Simulation summary

orthorhombic O3W (Pbca, #61), under uniaxial strain of +1% in the [001] direction | PET-OMat-S (machine-learned potential) (remark: doubtful) | volume per atom: 14.4 Å³/atom; vs observed: unstrained O3W (P21/c): volume = 13.22 Å³/atom (diffraction)
monoclinic NiO4ZnZr (C2, #5) | PBE+U | volume per atom: 12.2 Å³/atom
orthorhombic ordered Sn0.25Ge0.25Si0.5O2 (Imm2, #44), biaxial ε_∥ = -1%, (010) plane | rigid-ion Morse (force field) | volume per atom: 9.4 Å³/atom
cubic In2Se4Zn (Fd-3m, #227) | PBEsol | volume per atom: 24.4 Å³/atom; vs observed: In2Se4Zn (I-4): volume = 26.60 Å³/atom (diffraction)
HfTaNb2C4 (Cmmm), at 4.5 GPa | PBE | volume per atom: 11.4 Å³/atom
cubic ordered Na0.75Li0.25Br (P-43m, #215) | MACE-MPA-0 (machine-learned potential) | volume per atom: 33.6 Å³/atom
chalcopyrite As2MgSi (I-42d, #122) | PBEsol | volume per atom: 23.4 Å³/atom
cubic Rh (Fm-3m, #225), at 10 GPa | PET-MAD-S 1.6 (machine-learned potential) | volume per atom: 13.2 Å³/atom; vs observed: Rh (Fm-3m) at ambient pressure: volume = 13.75 Å³/atom (diffraction)
γ-InSe (R3m, #160) | PBE+D3(BJ) | volume per atom: 29.3 Å³/atom
LaScAl2O6 (I-42m) | MACE-MPA-0 (machine-learned potential) | volume per atom: 10.4 Å³/atom
monoclinic AlGa5N6 (Cm, #8), biaxial ε_∥ = +1.6%, (010) plane | GFN1-xTB (tight binding) | volume per atom: 13.1 Å³/atom
1T-Se2Sn, at 4 GPa | LDA | volume per atom: 22.5 Å³/atom; vs observed: Se2Sn (P-3m1) at ambient pressure: volume = 25.64 Å³/atom (diffraction)
trigonal GeSi5 (P3m1, #156) | r2SCAN | volume per atom: 20.6 Å³/atom
InAlPSb (P3m1), +1% biaxial strain in the (10-10) plane | PBE | volume per atom: 28.3 Å³/atom
TiCrC2 (R-3m), +1.5% biaxial strain in the (11-20) plane | PBEsol | volume per atom: 9.1 Å³/atom
InAlAsBi (P3m1) | LDA | volume per atom: 29.0 Å³/atom
orthorhombic ordered Ga0.75Al0.25P0.5Sb0.5 (Amm2, #38) | PBE | volume per atom: 25.2 Å³/atom
LuRhCo (Imma), -1.5% biaxial strain in the (001) plane | PBEsol | volume per atom: 15.1 Å³/atom
trigonal ordered WSe0.5Te1.5 (P3m1, #156), P3m1 site ordering, fraction of unlike pairs = 20% | PBE+D3(BJ) | volume per atom: 23.1 Å³/atom
rhombohedral NiPdSi4 (R-3m, #166) | PBEsol | volume per atom: 14.5 Å³/atom
trigonal GeSe3Sn2 (P-3m1, #164) | LDA | volume per atom: 23.9 Å³/atom
trigonal O2SeSr3 (P-3m1, #164) | WC | volume per atom: 20.5 Å³/atom
tetragonal ordered Cs0.5Rb0.5H (P4/mmm, #123) | PBE | volume per atom: 26.3 Å³/atom
cubic Na2O4W, under uniaxial strain of -1.5% in the [111] direction | r2SCAN | volume per atom: 13.3 Å³/atom; vs observed: unstrained Na2O4W (Fd-3m): volume = 13.59 Å³/atom (298 K, diffraction)